Within HSE06, Ca₆Br₂O₁₂ [No. 2] is found to have a calculated band gap of 3.26 eV. Li₂Cs₃GeAsP₂ [No. 2] was studied in HSE06, where its calculated band gap equals 1.74 eV. Mo₆V₂MgS₁₆ [No. 58] was studied in HSE06, where its calculated band gap equals 1.32 eV. Within r²SCAN, AgAsO₃ [No. 182] is found to have a calculated band gap of 0.97 eV. Within HSE06, HgCd₂O₃HCl [No. 12] is found to have a calculated band gap of 2.36 eV. Within HSE06, Ir₂CaAs₂ [No. 154] is found to have a calculated band gap of 0.67 eV. Mg3N2 [Ia-3] was studied in HSE06, where its calculated band gap equals 2.75 eV. Experiment gives Mg3N2 (Ia-3) a band gap of 2.8 eV (anti-bixbyite). Ba2CaSc4In3O2 [I4/mmm] was studied in r²SCAN, where its calculated band gap equals 0.00 eV. Within HSE06, Cu3AsS4 [P-43m] is found to have a calculated band gap of 0.00 eV. Measurements on Cu3AsS4 (Pmn21) find a band gap of 1.28 eV (powder, diffuse reflectance absorption edge). Within HSE06, BiSb₃O₆ [No. 212] is found to have a calculated band gap of 3.76 eV. Within r²SCAN, wurtzite ZnS [P63mc] is found to have a calculated band gap of 2.78 eV. Measurements on ZnS (P63mc) find a band gap of 3.91 eV (2H, 2 K, gap at Gamma). Within HSE06, IrCoBi₂Se₂ [No. 19] is found to have a calculated band gap of 0.83 eV. Within G0W0 with spin-orbit coupling, Be2GeSiN4 [I-4] is found to have a calculated band gap of 5.38 eV. Within r²SCAN, Th6Pd16In7 [Fm-3m] is found to have a calculated band gap of 0.00 eV. Within HSE06, 9R-SiC [R3m] is found to have a calculated band gap of 3.18 eV. In experiments on SiC (4H, P63mc), the band gap is 3.26 eV (below 5 K). U₂SbN₂ [No. 139] was studied in HSE06, where its calculated band gap equals 0.00 eV. Within HSE06, KVO₅Se [No. 4] is found to have a calculated band gap of 4.21 eV. Within HSE06, ordered W₀.₅Mo₀.₅S₂ [No. 62] is found to have a calculated band gap of 1.49 eV. Experimentally, W0.5Mo0.5S2 (alloy, P63/mmc) has a band gap of 1.4 eV (photoluminescence at ambient conditions). Ni₂₀Mg₃Si₆ [No. 225] was studied in HSE06, where its calculated band gap equals 0.00 eV. InNiSb₂ [No. 122] was studied in HSE06+D3, where its calculated band gap equals 0.00 eV. SiC53 [F-43m] was studied in HSE06, where its calculated band gap equals 4.99 eV. Within r²SCAN, Sc₃O [No. 166] is found to have a calculated band gap of 0.00 eV. Within G0W0 with spin-orbit coupling, KSnCl3 [Pnma] is found to have a calculated band gap of 3.12 eV. Cu2Ga2Te3Se [C2] was studied in DD-r2SCANH with spin-orbit coupling, where its calculated band gap equals 1.08 eV.